Computed values

1. Co1 Sn2, (100)-cut slab, ca. 13 Å thick, outermost tin exchanged for scandium: HSE06 hybrid DFT calculated band gap 0.00 eV
2. Co2 Ni1 Ta1, (0001)-cut slab, around 12 Å in thickness, indices relative to the ordered structure's axes, outermost Co exchanged for Cu: HSE06 hybrid DFT calculated band gap 0.00 eV
3. CoPdZn2 (P4/mmm), (110) surface, 8.2 Å film: PBEsol+DMFT calculated band gap 0.00 eV
4. Be2 Hg1 S6 Zn3 (C2): HSE06 hybrid DFT calculated band gap 3.14 eV
5. Np1 O2 (Fm$\bar{3}$m), (110) surface plane, thickness t = 9.4 Å: HISS calculated band gap 3.52 eV [observed: Np1 O2 (Fm-3m): optical gap = 2.85 eV (give or take 0.1, at room temperature, by optical absorption, on an epitaxial film)]
6. Hf1 Sc5 Zn6, (010)-cut slab, thickness ≈ 14 Å, indexed as {110} in the underlying cubic cell: HSEsol calculated band gap 0.00 eV
7. Ag1 Pt2 (P$\bar{3}$m1), (11$\bar{2}$0) surface plane, thickness t = 12.4 Å: r²SCAN+SOC calculated band gap 0.00 eV
8. As2 Ta1 (C2/m), (010) surface plane, thickness t = 5.1 Å: HSE06 hybrid DFT calculated band gap 0.00 eV